Formula & Space group & Case & experiment & Method & Remark & Result \\
\hline
delafossite AgInO2 & R-3m & (10-10) surface, 3.9 Å film & - & PBE & - & specific surface energy 1.24 J m-2 \\
MgAgAs-type ScAuSn & - & substitutional As on the Sn site (As_{Sn}), 1 in 8 & - & PBE & doubtful: it includes the strain energy of another functional's geometry & substitution energy E_sub 0.59 eV \\
Ta2NbSe2Te4 & Cm & neutral Se-on-Ta antisite (6-fold site), 27-atom cell, from the pure elements & - & optB88-vdW & doubtful: it includes the strain energy of another functional's geometry & energy of formation 2.58 eV \\
C1 Ge2 Si3 & Imm2 & - & - & PBE & - & near-Fermi-level density of states (DOS, window half-width ≈ 0.4 eV) 0.094 states/eV per atom \\
Bi1 Fe1 O3 & R3c & (11-20) facet, 8.2 Å film & - & PBEsol & not the ground state & near-Fermi-level density of states (DOS, window half-width ≈ 0.2 eV) 0.533 states/eV per atom; spin polarisation near the Fermi level -73.17 % \\
CsAuBr3 perovskite & I4/mmm & - & - & SevenNet-l3i5 (machine-learned potential) & - & formation energy -0.99 eV per atom \\
C1 Ta1 & P63mc & neutral Ta self-interstitial (Ta_{i}), 32-atom cell, Ta-rich & - & PET-OMat-S (machine-learned potential) & - & energy of formation 2.80 eV \\
delta′-NbN & P63/mmc & (10-10) surface, 10.3 Å film & - & PBEsol & - & average distance from each atom to its closest neighbor 2.150 angstrom; film thickness (nucleus to nucleus) 9.011 angstrom; shortest interatomic distance 2.115 angstrom \\
Hf1 N1 & P63/mmc & (10-10) facet, 5.4 Å film & - & r2SCAN & - & near-Fermi-level density of states (DOS, window half-width ≈ 0.2 eV) 0.227 states/eV per atom \\
Nb1 O4 Ti1 & Imm2 & - & - & r2SCAN & - & near-Fermi-level density of states (DOS, window half-width ≈ 0.2 eV) 0.568 states/eV per atom \\
Ga2SeS & P3m1 & sheet, 2 layers & - & PBE+D3 & - & EA 3.92 eV \\
ordered PbSe0.25S0.75 & Pm-3m & - & - & HSE06@PBE & - & calculated band gap Eg 0.83 eV \\
SnSi2CGe2 & Cm & - & - & LDA & - & near-Fermi-level density of states (DOS, window half-width ≈ 0.2 eV) 0.165 states/eV per atom \\
Al1 Ga2 In3 N6 & P31m & (10-10) facet, 5.1 Å film & - & r2SCAN & doubtful: it includes the strain energy of another functional's geometry & specific surface energy 1.54 J m-2 \\
Al1 Ga1 O3 & Cm & substitutional Ti on the Al site (Ti_{Al}) (6-fold site), 1 in 6 & Al1 Ga1 O3 (alloy, R-3c): band gap 6.45 eV (film, XPS energy-loss onset) & PBE+U & - & calculated largest energy gap near the Fermi level 2.222 eV; calculated occupied-unoccupied gap 0.819 eV \\
Au3Li & Pm-3m & (111) surface, 9.2 Å film & - & r2SCAN+D3(BJ) & - & work function Φ 4.62 eV \\
Al4 Ta1 Ti1 & Amm2 & (010) facet, 5.8 Å film & - & LDA & - & work function Φ 4.52 eV \\
Ga2 Li3 & R-3m & (0001) facet, 9.2 Å film & - & r2SCAN & - & average distance from each atom to its closest neighbor 2.571 angstrom; film thickness (nucleus to nucleus) 7.760 angstrom; shortest interatomic distance 2.471 angstrom \\
Na2 O3 Si1 & Cmc21 & substitutional Zn on the Na site (Zn_{Na}), 12.5% Zn & - & HSEsol & doubtful & total spin magnetic moment of the cell 0.000 μB; max. atomic spin moment ms 0.000 μB \\
InGa3AlP5 & R3m & neutral Ga vacancy (site 1 of 3), 40-atom cell & - & r2SCAN & doubtful: the moment doesn't fit the electron count, so bands are partly filled on this k-mesh & total spin magnetic moment of the cell 1.178 μB; max. atomic spin moment ms 0.336 μB \\
CaPd2As2 & I4/mmm & (100) surface, 4.3 Å film & - & r2SCAN & - & average distance from each atom to its closest neighbor 2.521 angstrom; film thickness (nucleus to nucleus) 2.559 angstrom; shortest interatomic distance 2.440 angstrom \\
B33 ZrNi & - & (001) facet, 8.1 Å film & - & revPBE & - & work function Φ 3.15 eV \\
CuPt-ordered In0.5Ga0.5P & R3m & neutral P-site vacancy (V_{P}) (next to 1 Ga and 3 In), 28-atom cell, from the pure elements & - & PBEsol & - & energy of formation 2.17 eV \\
Co2 Pd1 S4 & Fd-3m & - & - & LDA & - & near-Fermi-level density of states (DOS, window half-width ≈ 0.4 eV) 0.501 states/eV per atom \\
Heusler MnCo2Si & - & - & saturation moment per atom 1.195 μB (single crystal, 5 K, SQUID magnetometry) & revPBE & - & net magnetization 1.25 μ_B/atom \\
BaNiS2 & P4/nmm & Al substituting for Ni, 25% Al & - & PBE & - & lattice parameter along the a axis 4.478 angstrom; c-axis length 9.014 angstrom; avg. dopant–NN distance (5 neighbors) 2.364 angstrom; ΔV_atom/V_atom 3.611 % \\
L21 Co2MnGa & - & - & saturation moment per atom 1.01 μB (L21, spontaneous magnetisation at 4.2 or 5 K) & PBEsol & - & net magnetization 1.03 μ_B/atom \\
Au1 Cd2 Cu1 Pb2 & F222 & (110) facet, 7.1 Å film & - & PBE & doubtful & near-Fermi-level density of states (DOS, window half-width ≈ 0.2 eV) 0.418 states/eV per atom \\
Co4 Ga1 Mn2 Tl1 & R-3m & - & - & r2SCAN & - & max. atomic spin moment ms 3.246 μB \\
Cr1 Mo3 N4 & P-3m1 & neutral O interstitial defect (O_{i}), 32-atom cell & - & PBE & doubtful & maximum host-atom displacement Δr_max 0.464 angstrom \\
anatase-type ZrO2 & - & - & ZrO2 (P21/c): bulk modulus 187 GPa (single crystal, average of single-crystal elastic constants from Brillouin scattering) & r2SCAN & - & B0 186 GPa \\
Sb4SeTe5 & Cm & (010) surface, 8.5 Å film & - & PBE & - & calculated lowest direct bandgap 1.045 eV \\